First-principles data

r²SCAN+D3(BJ) gives ZnGa$_2$S$_4$ in P$\bar{3}$m1, No. 164 (P = 8 GPa) a calculated band gap E$_g$ of 1.08 eV.

HSE gives ScNbO$_4$ in P$\bar{4}$m2, No. 115 (in the unit cell of YNbO$_4$) a calculated band gap E$_g$ of 3.27 eV. When unstrained ScNbO4 (monoclinic wolframite-type, P2/c) is measured, the band gap is 4.8 eV (powder, UV-vis diffuse reflectance).

DD-RSH-CAM gives Sr2Sc2O5 in P4/mmm (-3% uniaxial strain along [100], other dimensions held) a calculated band gap E$_g$ of 4.88 eV.

r²SCAN+D3(BJ)-ATM gives Zr$_5$Al$_4$ in P6$_3$/mcm, No. 193 a calculated band gap E$_g$ of 0.00 eV.

GAM predicts that Co$_4$Pt$_5$Cu in P4/mmm, No. 123 (ε$_{biax}$ = +3% in the (001) plane) has a calculated band gap E$_g$ of 0.00 eV.

r²SCAN+D3(BJ) predicts that LuClAt$_2$ in R3m, No. 160 has a calculated band gap E$_g$ of 2.29 eV.

GW (G0W0 from r²SCAN) predicts that Br in Cmce, No. 64 has a calculated band gap E$_g$ of 2.53 eV.

GGA-PBEsol predicts that Ba$_2$UMnS$_6$ in Fm$\bar{3}$m, No. 225 (remark: doubtful: the gap is so narrow that the bands may be crossed or inverted) has a calculated band gap E$_g$ of 0.13 eV.